DFT results

Within r2SCANh, In5GaNAs5 (P1) (remark: doubtful: the step to a band edge, which was taken from another method's bands, may not hold here) is found to have a calculated energy gap between occupied and unoccupied states of 0.183 eV.
Within rVV10, W4MoS7Se3 (Cm) is found to have an E_f of -0.8 eV per atom.
CaNi2Zn3 (P6/mmm) was studied in PBEsol (remark: doubtful), where its density of states N(E) averaged over approximately EF ± 0.4 eV equals 0.460 states/eV per atom.
Within PBEsol, a silver dopant on a copper site in BaCuSn (P-6m2) (1 in 8) is found to have an a-axis length of 4.479 Å, a lattice constant c of 5.055 Å, a mean dopant–neighbour distance over the 3 closest atoms of 2.726 Å and a relative change in volume per atom of 1.202 %.
Within PET-OMAD-S (machine-learned potential), a neutral arsenic vacancy defect (site 4 of 5) in InGa6P2As5 (Cm) (42-atom cell, from the pure elements) is found to have a ΔEf of 3.0 eV.
Within HSE06, a (100)-oriented double perovskite Cs2AgAuCl6 surface (I4/mmm) (10.8 Å film) is found to have an electron affinity χ of 4.8 eV.
Within HSE06, a (100)-oriented FeIr2 surface (C2/m) (4.7 Å film) (remark: not the ground state; doubtful: it includes the strain energy of another functional's geometry) is found to have an E_surf of 2.9 J/m2.
Within r2SCAN, a neutral Cd vacancy (site 2 of 2) in Cd2Zn5S6Te (R3m) (42-atom cell) is found to have a mean outward relaxation of the nearest neighbours around the defect of -0.200 Å and a largest displacement magnitude among host-lattice atoms of 0.233 Å.
Within r2SCAN+SOC, a neutral gallium vacancy defect (site 3 of 3) in Hf4PtGa3 (Pmm2) (32-atom cell) is found to have a density of states N(E) averaged over approximately EF ± 0.4 eV of 0.579 states/eV per atom.
Within LDA, a (10-10)-oriented hexagonal sodium phosphide surface (8.5 Å film) is found to have an E_vac − EF of 3.2 eV.
Within PBEsol+DMFT, a neutral selenium vacancy defect (4-fold site) in Cr3Se8 (R-3) (33-atom cell) is found to have a highest long-lived on-site d-electron moment in the paramagnetic (PM) phase of 3.585 μ_B and a max. d-shell μ_inst of 3.768 μ_B.
In the lab, CdSe (hexagonal, P63mc) shows a band gap of 1.8 eV. cadmium selenide (CdSe) (Pmmn) was studied in GW (G0W0@HSE06), where its calculated widest gap in the density of states around EF equals 1.728 eV and its calculated energy gap between occupied and unoccupied states equals 1.728 eV.
a (010)-oriented Bi3AsS3 surface (P2_1/m) (4.1 Å film) was studied in r2SCAN+D3(BJ), where its ionization energy equals 5.3 eV.
A neutral arsenic vacancy defect (site 1 of 4) in ordered AlP0.5As0.5 (R3m) (48-atom cell) was studied in r2SCAN, where its mean outward relaxation of the nearest neighbours around the defect equals -0.284 Å and its largest displacement magnitude among host-lattice atoms equals 0.408 Å.
An arsenic dopant on a silicon site in Ti5Si2Bi (Fmmm) (1 in 8) was studied in PBEsol, where its energy of substitution equals -0.4 eV.
Measurements on Cu2CdSiS4 (Pmn21) find an optical gap of 2.52 eV (at an unstated temperature, by diffuse reflectance spectroscopy). Cu2CdSiS4 (Pmn2_1) was studied in optB86b-vdW, where its calculated widest gap in the density of states around EF equals 1.031 eV and its calculated energy gap between occupied and unoccupied states equals 1.031 eV.
A slab cut parallel to the (10-10) plane of Fe2Ge (about 11 Å thick) was studied in HSE12s (remark: doubtful), where its E_vac − EF equals 4.4 eV.
Within rSCAN, Sc2Zr2O7 (C2/m) (remark: doubtful: it includes the strain energy of another functional's geometry) is found to have an E_f of -3.7 eV per atom.
ordered Cr2Mo0.5W0.5S2Se4 (Cm) was studied in r2SCAN+rVV10, where its maximum local spin moment equals 2.497 μ_B.
Experiment gives NiSi (Pnma) a work function of 4.7 eV. A (100)-oriented surface of nickel monosilicide (NiSi) (Pmmn) (8.8 Å film) was studied in r2SCAN, where its E_vac − EF equals 4.9 eV.
Within vdW-DF3-opt2, Y3As2PO12 (C222) (remark: doubtful: it includes the strain energy of another functional's geometry) is found to have an enthalpy of mixing ΔH_mix from the P6222 end members YPO4 and YAsO4 of 1.769 meV per atom.
Experiment gives bulk GaAs0.5Sb0.5 (alloy, F-43m) a band gap of 0.81 eV. a (010)-oriented ordered GaAs0.5Sb0.5 surface (Pmn2_1) (16.7 Å film) was studied in PBEsol, where its calculated minimum direct band gap equals 0.391 eV.
A two-dimensional crystal of CrPO5 (P4/n) (2 layers) was studied in optPBE-vdW, where its ionization energy equals 7.4 eV.
In the lab, undoped CuTaO3 (R-3c) shows a band gap of 2.23 eV (powder, diffuse reflectance). Within M08-HX, a vanadium dopant on a tantalum site (site 1 of 2) in CuTaO3 (C2/m) (12.5% V) is found to have a calculated widest gap in the density of states around EF of 5.040 eV and a calculated energy gap between occupied and unoccupied states of 5.040 eV.
a (010)-oriented ordered In0.8Al0.2P0.4Sb0.6 surface (Imm2) (8.8 Å film) was studied in HSE06, where its E_surf equals 0.5 J/m2.
cobalt phosphoselenide (CoPSe) (Pbca) was studied in SevenNet-0 (machine-learned potential), where its E_f equals -0.5 eV per atom.
In substituting for Sb (site 2 of 2) in GeSb2Te4 (R3m) (1 in 8) was studied in optB88-vdW, where its calculated energy gap between occupied and unoccupied states equals 0.167 eV.
A neutral P-on-Ga antisite (site 4 of 7) in Ga7P3Sb4 (Cm) (42-atom cell) was studied in r2SCAN+D3(BJ)-ATM, where its calculated energy gap between occupied and unoccupied states equals 0.000 eV.
A neutral strontium vacancy defect in SrGeSe3 (C2/m) (30-atom cell) was studied in PBEsol (remark: doubtful: the moment doesn't fit the electron count, so bands are partly filled on this k-mesh), where its net spin magnetisation per cell equals 1.472 μ_B and its maximum local spin moment equals 0.115 μ_B.
Within HSE06, ordered Ta0.75Nb0.25Au2 (Immm) is found to have an E_f of -0.1 eV per atom.
AgAuNi6In2 (Cm) was studied in r2SCAN (remark: doubtful: it includes the strain energy of another functional's geometry), where its enthalpy of mixing ΔH_mix from the P-1 end members AgNi3In and AuNi3In equals -1.324 meV per atom.
Within HISS, a (010)-oriented ordered In0.8Ga0.2P0.8As0.2 surface (Imm2) (6.2 Å film) is found to have an ionization energy of 5.7 eV.